{"compound": "Cu4TiSe4", "space_group": "R3m", "system": "temperature: 300", "method": "DFT-r2SCAN", "c-axis lattice thermal conductivity at room temperature from the Boltzmann transport equation with r2SCAN [W/m-K]": 1.60}
{"compound": "PtTiO4", "space_group": "Pnma", "system": "temperature: 300", "method": "DFT-r2SCAN", "c-axis lattice thermal conductivity at room temperature from the Boltzmann transport equation with r2SCAN [W/m-K]": 1.74}
{"compound": "Pr2O2Te", "space_group": "I4/mmm", "system": "temperature: 300", "method": "r2SCAN+rVV10", "c-axis lattice thermal conductivity at room temperature from the Boltzmann transport equation with r2SCAN [W/m-K]": 4.38}
{"compound": "Si4BC4P", "space_group": "R3m", "system": "temperature: 300", "method": "DFT-r2SCAN", "c-axis lattice thermal conductivity at room temperature from the Boltzmann transport equation with r2SCAN [W/m-K]": 302.25, "lattice thermal conductivity enhancement on isotopic purification at room temperature (r2SCAN) [%]": 12.1}
{"compound": "MgSiF₆", "space_group": "#148", "system": "temperature: 300", "method": "DFT-r2SCAN", "c-axis lattice thermal conductivity at room temperature from the Boltzmann transport equation with r2SCAN [W/m-K]": 9.49}
{"compound": "LiInSb₄ (lithium indium antimonide)", "space_group": "#62", "system": "temperature: 300", "method": "DFT-r2SCAN", "c-axis lattice thermal conductivity at room temperature from the Boltzmann transport equation with r2SCAN [W/m-K]": 0.38}
{"compound": "PaTa₂B₃O₁₂", "space_group": "#15", "system": "temperature: 300", "method": "DFT-r2SCAN", "c-axis lattice thermal conductivity at room temperature from the Boltzmann transport equation with r2SCAN [W/m-K]": 15.14}
{"compound": "Cu₂CoAlO₄ (copper cobalt aluminum oxide)", "space_group": "#164", "system": "temperature: 300", "method": "DFT-r2SCAN", "c-axis lattice thermal conductivity at room temperature from the Boltzmann transport equation with r2SCAN [W/m-K]": 85.22}
{"compound": "Rb₄ZnP₂ (rubidium zinc phosphide)", "space_group": "#166", "system": "temperature: 300", "method": "DFT-r2SCAN", "c-axis lattice thermal conductivity at room temperature from the Boltzmann transport equation with r2SCAN [W/m-K]": 0.80}
{"compound": "KCuGeS₃", "space_group": "#15", "system": "temperature: 300", "method": "DFT-r2SCAN", "c-axis lattice thermal conductivity at room temperature from the Boltzmann transport equation with r2SCAN [W/m-K]": 0.51}
{"compound": "Zn2SiO4", "space_group": "I-42d", "system": "temperature: 300", "method": "DFT-r2SCAN", "c-axis lattice thermal conductivity at room temperature from the Boltzmann transport equation with r2SCAN [W/m-K]": 11.06, "ratio of lattice thermal conductivity to coefficient of linear thermal expansion at room temperature (r2SCAN) [MW/m]": 4.63}
{"compound": "Te₈S", "space_group": "#5", "system": "temperature: 300", "method": "r2SCAN+rVV10", "c-axis lattice thermal conductivity at room temperature from the Boltzmann transport equation with r2SCAN [W/m-K]": 1.52}
{"compound": "CdInPS", "space_group": "#160", "system": "temperature: 300, grain: 20", "method": "r2SCAN+rVV10", "c-axis lattice thermal conductivity at room temperature from the Boltzmann transport equation with r2SCAN [W/m-K]": 16.32}
{"compound": "half-Heusler LiAlGe", "system": "temperature: 300", "method": "DFT-r2SCAN", "c-axis lattice thermal conductivity at room temperature from the Boltzmann transport equation with r2SCAN [W/m-K]": 18.77, "lattice thermal conductivity enhancement on isotopic purification at room temperature (r2SCAN) [%]": 5.4}
{"compound": "InSbTe", "space_group": "Pnma", "system": "temperature: 300", "method": "r2SCAN+rVV10", "c-axis lattice thermal conductivity at room temperature from the Boltzmann transport equation with r2SCAN [W/m-K]": 0.74}
{"compound": "K₃Bi₂V₃O₁₂ (potassium bismuth vanadium oxide)", "space_group": "#15", "system": "temperature: 300", "method": "DFT-r2SCAN", "c-axis lattice thermal conductivity at room temperature from the Boltzmann transport equation with r2SCAN [W/m-K]": 1.20}
{"compound": "monoclinic GaAlO3", "space_group": "C2/m", "system": "temperature: 300, grain: 20", "method": "DFT-r2SCAN", "c-axis lattice thermal conductivity at room temperature from the Boltzmann transport equation with r2SCAN [W/m-K]": 22.83}
{"compound": "ZrSiO₄", "space_group": "#63", "system": "temperature: 300", "method": "DFT-r2SCAN", "c-axis lattice thermal conductivity at room temperature from the Boltzmann transport equation with r2SCAN [W/m-K]": 8.16, "lab value": "ZrSiO4 (zircon, I41/amd): thermal conductivity 4.8 W/(m K) (along c, 298 K)"}
{"compound": "Mg₂SnO₄ (magnesium tin oxide)", "space_group": "#65", "system": "temperature: 300", "method": "DFT-r2SCAN", "c-axis lattice thermal conductivity at room temperature from the Boltzmann transport equation with r2SCAN [W/m-K]": 11.05, "lattice thermal conductivity enhancement on isotopic purification at room temperature (r2SCAN) [%]": 1.6}
{"compound": "Si₃(BO₃)₄", "space_group": "#220", "system": "temperature: 300", "method": "DFT-r2SCAN", "c-axis lattice thermal conductivity at room temperature from the Boltzmann transport equation with r2SCAN [W/m-K]": 1.21}
{"compound": "Zn₂Ga₂O₅ (zinc gallium oxide)", "space_group": "#8", "system": "temperature: 300", "method": "DFT-r2SCAN", "c-axis lattice thermal conductivity at room temperature from the Boltzmann transport equation with r2SCAN [W/m-K]": 8.35}
{"compound": "Cs₂Cd₂Te₃ (cesium cadmium telluride)", "space_group": "#15", "system": "temperature: 300", "method": "r2SCAN+rVV10", "c-axis lattice thermal conductivity at room temperature from the Boltzmann transport equation with r2SCAN [W/m-K]": 0.42}
{"compound": "LuScH2O2", "space_group": "P-4m2", "system": "temperature: 300, grain: 20", "method": "DFT-r2SCAN", "c-axis lattice thermal conductivity at room temperature from the Boltzmann transport equation with r2SCAN [W/m-K]": 11.17}
{"compound": "TcAlGe (technetium aluminum germanide)", "space_group": "#107", "system": "temperature: 300", "method": "DFT-r2SCAN", "c-axis lattice thermal conductivity at room temperature from the Boltzmann transport equation with r2SCAN [W/m-K]": 15.11, "lattice thermal conductivity enhancement on isotopic purification at room temperature (r2SCAN) [%]": 5.4}
{"compound": "MoS₂ (molybdenum sulfide)", "space_group": "#194", "system": "temperature: 300", "method": "r2SCAN+rVV10", "c-axis lattice thermal conductivity at room temperature from the Boltzmann transport equation with r2SCAN [W/m-K]": 4.29, "lab value": "thermal conductivity 4.75 W/(m K) (along c, 295 K, time-domain thermoreflectance)"}
{"compound": "CaRu₂H₆ (calcium ruthenium hydride)", "space_group": "#62", "system": "temperature: 300", "method": "DFT-r2SCAN", "c-axis lattice thermal conductivity at room temperature from the Boltzmann transport equation with r2SCAN [W/m-K]": 5.18}
{"compound": "GaAl₃As₄ (gallium aluminum arsenide)", "space_group": "#215", "system": "temperature: 300", "method": "DFT-r2SCAN", "c-axis lattice thermal conductivity at room temperature from the Boltzmann transport equation with r2SCAN [W/m-K]": 48.66}
{"compound": "BN", "space_group": "F-43m", "system": "temperature: 300", "method": "DFT-r2SCAN", "c-axis lattice thermal conductivity at room temperature from the Boltzmann transport equation with r2SCAN [W/m-K]": 849.76, "lab value": "thermal conductivity 7.4 W/(cm K) (zincblende)"}
{"compound": "2H-ZnS", "system": "temperature: 300", "method": "DFT-r2SCAN", "c-axis lattice thermal conductivity at room temperature from the Boltzmann transport equation with r2SCAN [W/m-K]": 37.37, "lab value": "ZnS (F-43m): thermal conductivity 27 W/(m K) (300 K)"}
{"compound": "KZn₂ScO₄ (potassium zinc scandium oxide)", "space_group": "#166", "system": "temperature: 300", "method": "DFT-r2SCAN", "c-axis lattice thermal conductivity at room temperature from the Boltzmann transport equation with r2SCAN [W/m-K]": 7.03}
{"compound": "intermetallic Cs₃YBi₂", "space_group": "#72", "system": "temperature: 300", "method": "DFT-r2SCAN", "c-axis lattice thermal conductivity at room temperature from the Boltzmann transport equation with r2SCAN [W/m-K]": 0.60}
{"compound": "MgBe₄Se₅ (magnesium beryllium selenide)", "space_group": "#82", "system": "temperature: 300", "method": "DFT-r2SCAN", "c-axis lattice thermal conductivity at room temperature from the Boltzmann transport equation with r2SCAN [W/m-K]": 28.44}